DFT-PBE predicts that the titanium vanadium tungsten silicide Ti6V3WSi6 [P312] has a volume of 15 Å^3/atom. vdW-DF-C09 predicts that SnGe2O6 [C2/c] has a volume of 13 Å^3/atom. PET-MAD-S 1.6+D3(BJ) (machine-learned potential) predicts that the indium gallium selenide InGaSe2 [R3m] has a volume of 27 Å^3/atom. MACE-MPA-0+D3(BJ) (machine-learned potential) predicts that MgHfTiO5 [Amm2] has a volume of 12 Å^3/atom. DFT-PBE gives the cesium potassium selenide CsK3Se6 [Cm] a volume of 34 Å^3/atom. PET-MAD-S 1.6 (machine-learned potential) gives the tungsten molybdenum oxide WMoO6 [Imma] a volume of 14 Å^3/atom. DFT-PBE gives the yttrium scandium nitride YScN2 [P4/mmm] a volume of 13 Å^3/atom. DFT (LDA) gives rhombohedral bismuth [R-3m] a volume of 34 Å^3/atom. Measurements on it find a volume of 35.38 Å³/atom (diffraction). DFT-PBEsol gives zinc-blende gallium antimonide a volume of 29 Å^3/atom. PET-OMAD-S (machine-learned potential) predicts that HfMoN2O2 [C2/m] has a volume of 14 Å^3/atom. DFT-PBEsol predicts that Mg5S3Te2 [I-4m2] has a volume of 27 Å^3/atom. PET-OMAD-S+D3(BJ) (machine-learned potential) predicts that Bi2Sb2SSe5 [Pm] has a volume of 25 Å^3/atom.